Computed values

r²SCAN run on cubic Ni2B [Fm-3m] finished: Ni 3d orbital occupancy per atom = 8.8, occupied Ni 3d band centre relative to EF = -2.30 eV, B 2p orbital occupancy per atom = 2.7, occupied B 2p band centre relative to EF = -4.50 eV
r²SCAN run on triclinic C18H12Cl2N2O4 [P-1] finished: Eg (r2SCAN, no SOC) = 0.99 eV
r2SCAN+rVV10 run on triclinic C9H16N2O3 [P-1] finished: 11 component of the elastic stiffness tensor in Voigt notation = 15.9 GPa, 12 component of the elastic stiffness tensor in Voigt notation = 11.4 GPa, 13 component of the elastic stiffness tensor in Voigt notation = 12.4 GPa, 22 component of the elastic stiffness tensor in Voigt notation = 25.2 GPa, 23 component of the elastic stiffness tensor in Voigt notation = 10.0 GPa, 33 component of the elastic stiffness tensor in Voigt notation = 29.2 GPa
r2SCAN shifted to the HSE06 gap run on rhombohedral ScLaO3 [R-3c] finished: direct absorption edge (α = 1 μm⁻¹) = 6.04 eV, computed absorption onset relative to the band gap = 0.23 eV, direct absorption edge (α = 10 μm⁻¹) = 6.20 eV, direct absorption coefficient at 589 nm = 0.00 per μm, theoretical maximum power conversion efficiency of a 0.5 μm thick solar cell from direct absorption = 0.0 %
r²SCAN run on Pd2SnBi [Pbcm] finished: EFG Vzz (Sn) = 5.56 ×10²¹ V/m², η of the EFG at Sn = 0.55, EFG Vzz (Bi) = -7.16 ×10²¹ V/m², η of the EFG at Bi = 0.84, size of the Bi NMR quadrupolar coupling CQ = 73.1 MHz, max. NQR freq. (Bi) = 11.5 MHz
r2SCAN+rVV10 run on monoclinic HfSeS [P21/m] finished: computed smallest direct gap including spin–orbit coupling (SOC) = 1.09 eV
r2SCAN+rVV10 run on monoclinic TaTl2Na3Se6 [C2/m] finished: electronic DOS at the Fermi energy = 0.13 per eV per atom
r2SCAN+U run on triclinic Mn2Ni3Li5O10 [P-1] finished: convex hull distance ΔE_hull = 20 meV/atom, mass density = 4.70 g/cm³
r2SCAN+rVV10 shifted to the HSE06 gap run on monoclinic C7H9CuIN [C2/c] finished: computed absorption onset relative to the band gap = 0.53 eV, direct absorption edge (α = 10 μm⁻¹) = 4.06 eV, direct absorption coefficient at 589 nm = 0.00 per μm, theoretical maximum power conversion efficiency of a 0.5 μm thick solar cell from direct absorption = 5.1 %
r²SCAN run on orthorhombic Ru5MoZr6 [Cmmm], 99Ru Mössbauer spectrum finished: average isomer shift relative to Ru metal = -0.04 mm/s
r²SCAN run on La5PtCu2 [I4/mcm] finished: DOS(EF) (with SOC) = 0.82 per eV per atom, E_coh with spin-orbit coupling = 4.40 eV per atom
r2SCAN+U run on EuCu3Fe4O12 [Im-3] finished: EFG Vzz (O) = -8.44 ×10²¹ V/m², η of the EFG at O = 1, size of the O NMR quadrupolar coupling CQ = 5.22 MHz, max. NQR freq. (O) = 1.38 MHz
r²SCAN run on V3Fe4Al [Pmmm] finished: interband imaginary permittivity ε″ at 3 eV = 25, interband imaginary permittivity ε″ at 5 eV = 8.8
r2SCAN shifted to the HSE06 gap run on Mg2GeO4 [Fddd] finished: index of refraction for a-polarized light (589 nm) = 1.75, refractive index nb at 589 nm = 1.79, n (E ∥ c, λ = 589 nm) = 1.71 [experiment: Mg2GeO4 (Fd-3m): refractive index = 1.769 (powder, at 589 nm, grain immersion in white light)]
r²SCAN run on orthorhombic Cd2BiKF8 [Pmmm] finished: electron effective mass mn* (density of states) = 1.0 m_0, effective density of states in the conduction band at 300 K = 2.5e+19 per cm³, ΔE to next CB = 1.05 eV, hole effective mass = 3.3 m_0, m*_DOS,h = 5.4 m_0, effective density of states in the valence band at 300 K = 3.2e+20 per cm³
r2SCAN+rVV10 run on monoclinic ZnTlKBr4 [P21/m] finished: electron mass 6° off the [10−1] direction = 0.67 m_0, electron effective mass along the b axis = 0.81 m_0, electron mass 9° off the [101] direction = 1.6 m_0
r²SCAN run on tetragonal PdIr3La2Sb4 [P-4m2] finished: Pd 4d orbital occupancy per atom = 9.3, occupied Pd 4d band centre relative to EF = -3.39 eV, Sb 5s orbital occupancy per atom = 1.5, occupied Sb 5s band centre relative to EF = -10.37 eV, Sb 5p orbital occupancy per atom = 3.3, occupied Sb 5p band centre relative to EF = -4.11 eV
r2SCAN+rVV10 run on C6H16I2N2Pt [C2/c] finished: electron effective mass m* = 1.40 m_0
r2SCAN+rVV10 run on monoclinic N3H13S2O8 [C2/c] finished: electron mass 20° off the [10−1] direction = 0.51 m_0, electron effective mass along the b axis = 0.52 m_0, electron mass 4° off the [101] direction = 0.54 m_0
r2SCAN+SOC run on monoclinic ScLaNa2Te4 [P2/m] finished: spin-orbit split-off energy = 0.84 eV, valence-band spin splitting = 0.00 meV, valence-band spin-splitting coefficient α = 0.00 eV Å, CB spin splitting = 0.00 meV, conduction-band spin-splitting coefficient α = 0.00 eV Å
r²SCAN run on SrAg3Ge [I4mm] finished: Ag 4d orbital occupancy per atom = 9.8, occupied Ag 4d band centre relative to EF = -5.01 eV, Ge 4s orbital occupancy per atom = 1.6, occupied Ge 4s band centre relative to EF = -8.67 eV, Ge 4p orbital occupancy per atom = 3.7, occupied Ge 4p band centre relative to EF = -2.58 eV
r²SCAN run on trigonal Al2TaTi3 [P-3m1] finished: reflectivity at 450 nm = 53 %, reflectivity at 550 nm = 53 %, reflectivity at 633 nm = 54 %, reflectivity at 650 nm = 54 %
r²SCAN run on HfNb2Ru5B2 [Cmmm] finished: minimum Ru–B interatomic distance = 2.19 Å, minimum Nb–Ru interatomic distance = 2.64 Å, minimum Nb–B interatomic distance = 2.69 Å, minimum Hf–B interatomic distance = 2.70 Å
r²SCAN run on hexagonal Co5FeGe3 [P63/mcm] finished: bulk modulus = 189 GPa